## Pd2Au2Cu (C2/m), (110) surface, 10.6 Å film
r²SCAN results
calculated band gap: 0.0 eV

## AlRbS2(110) surface (Ama2), thickness t = 5.2 Å
HSE06 results
calculated band gap: 3.7 eV

## Mo4Nb (I4/m)
HSE06 results
calculated band gap: 0.0 eV

## Mg2CaAsSb (P3m1)
LDA results
calculated band gap: 0.9 eV

## Zn2HgS2Se(11-20) surface (R3m), thickness t = 5.9 Å
HISS results
calculated band gap: 3.0 eV

## sodium nickelate (NaNiO2) (P2_1/c), (010) face, thickness t = 7.5 Å
HSE06 results
calculated band gap: 0.0 eV

## Y2Ni3TlGe4 (P-4m2)
PBEsol results
calculated band gap: 0.0 eV

## RhMnSrGe2, (100)-cut slab, about 8 Å thick, with iron in place of the outermost manganese
r²SCAN results
calculated band gap: 0.0 eV

## lanthanum lutetium oxide (LaLuO3) (P3m1)
HSE06 results
calculated band gap: 5.7 eV
lab value: LaLuO3 (perovskite, Pnma): optical gap 5.6 eV

## AgAs2(001) surface (P2_1/c), thickness t = 11.6 Å
rev-vdW-DF2 results
remark: doubtful: the gap is so narrow that the bands may be crossed or inverted
calculated band gap: 0.0 eV

## InIrY2(110) surface (P4/mmm), thickness t = 12.1 Å
HSE06 results
calculated band gap: 0.0 eV

## Co2Pt, (110) film, about 7 Å thick ({100} on the underlying cubic axes), with Ni for the outermost Co
HSE06 results
calculated band gap: 0.0 eV

## Mo2SeTe3 (Cm), 2D sheet, 3-layer stack
HSE06 results
calculated band gap: 1.0 eV

## RuYO3(001) surface (Pnma), thickness t = 7.7 Å
HSE06 results
remark: doubtful
calculated band gap: 0.8 eV
lab value: bulk RuYO3 (Pnma): band gap 0.07 eV (temperature dependence of resistivity)

## AlInGa4Te3S3 (Cm)
HSE06+D3 results
calculated band gap: 2.0 eV

## Rh3Pt7, (100) film, about 14 Å thick ({110} on the underlying cubic axes)
HSE06 results
calculated band gap: 0.0 eV

## nickel tantalate (NiTa2O6) (P4_2/mnm), (001) face, thickness t = 18.0 Å
HSEsol results
calculated band gap: 3.8 eV

## Zn2Ca2Sr, (100)-cut slab, thickness t ≈ 9 Å (ordered-cell indices), Ba substitution at the outermost Ca sites
HSE06 results
calculated band gap: 0.0 eV

## ScYAsTe (Cm)
HSE06 results
calculated band gap: 0.0 eV

## Rh6MnW (P4/mmm)
PBEsol results
calculated band gap: 0.0 eV

## Ag5Pd6Mg (Cmmm)
r²SCAN results
calculated band gap: 0.0 eV

## VTi2WC4(010) surface (C2/m), thickness t = 4.5 Å
HSE06 results
calculated band gap: 0.0 eV

## Cu2Co5 (C2/m)
vdW-DF-C09 results
calculated band gap: 0.0 eV

## GaSnBi (I4mm)
PBEsol+D3(BJ) results
calculated band gap: 0.0 eV

## GaCoSc2, (110)-cut slab, with a thickness of about 9 Å
PBEsol results
remark: not the ground state
calculated band gap: 0.0 eV

## Ga6P2As3Sb(010) surface (Cm), thickness t = 17.9 Å
LDA results
calculated band gap: 0.8 eV

## Ti2HfSe6 (P-31m), 2D sheet, 2-layer stack
HSE06+D3(BJ) results
calculated band gap: 0.4 eV

## Ga3NP2 (I-4m2)
HSEsol results
calculated band gap: 1.0 eV

## GaAl5N5P (R3)
HSE06 results
calculated band gap: 3.5 eV

## Sc4CP2(010) surface (Pbam), thickness t = 15.5 Å
HSE06 results
calculated band gap: 0.0 eV

## Ba2C2Br (C2/c)
HSE06 results
calculated band gap: 0.0 eV

## Al2B3As3Sb2(010) surface (Imm2), thickness t = 7.5 Å
r²SCAN results
calculated band gap: 0.0 eV